Computed values

| Crystal | Space group | Functional | Result | experiment |
|---|---|---|---|---|
| Pb2GaF7 | I-42d | DFT-PBE | calculated smallest direct gap 3.89 eV | - |
| Ba3AsN | P63/m | DFT-HSE06 | calculated smallest direct gap 1.87 eV; density 5.37 g cm⁻³ | - |
| cubic calcium magnesium iron hydride Ca<sub>4</sub>Mg<sub>4</sub>Fe<sub>3</sub>H<sub>22</sub> | P-43m, cubic | DFT-r2SCAN | calculated smallest direct gap 2.00 eV | - |
| tetragonal barium iron oxide Ba<sub>2</sub>Fe<sub>2</sub>O<sub>5</sub> | P4/mmm, tetragonal | r2SCAN+U | calculated smallest direct gap 1.52 eV | - |
| orthorhombic potassium iron arsenide K<sub>3</sub>FeAs<sub>2</sub> | Ibam, orthorhombic | DFT-r2SCAN | calculated smallest direct gap 0.80 eV | - |
| TlYSe2 | R-3m | DFT-HSE06 | calculated smallest direct gap 2.58 eV | - |
| Na2NbAsO6 | Imma | DFT-r2SCAN | calculated smallest direct gap 3.23 eV | - |
| CuNi3O4 | Pm-3m | DFT-HSE06 | calculated smallest direct gap 1.65 eV | - |
| tetragonal potassium barium iron hydride KBaFeH<sub>7</sub> | P-42<sub>1</sub>m, tetragonal | DFT-HSE06 | calculated smallest direct gap 3.68 eV | - |
| LiNiPO4 | Imma | r2SCAN+U | calculated smallest direct gap 3.91 eV | LiNiPO4 (Pnma): optical gap 5.1 eV (powder, main absorption edge in diffuse reflectance) |
| rhombohedral iron aluminum oxide FeAl<sub>3</sub>O<sub>6</sub> | R3, rhombohedral | DFT-HSE06 | calculated smallest direct gap 4.05 eV; density 4.36 g cm⁻³ | - |
| cubic rubidium tin chloride RbSnCl<sub>3</sub> | P2<sub>1</sub>3, cubic | DFT-HSE06 | calculated smallest direct gap 4.46 eV | - |